[r2SCAN] YB2C2 in P4/mbm: incompressibility = 184 GPa [lab value: bulk modulus = 116 GPa (polycrystal)]
[PBE] ScYAlN3 in Cc: incompressibility = 141 GPa
[SevenNet-0 (machine-learned potential)] YGa3O6 in R3: incompressibility = 162 GPa
[PBEsol] Li4AlTaO6 in Amm2: incompressibility = 87 GPa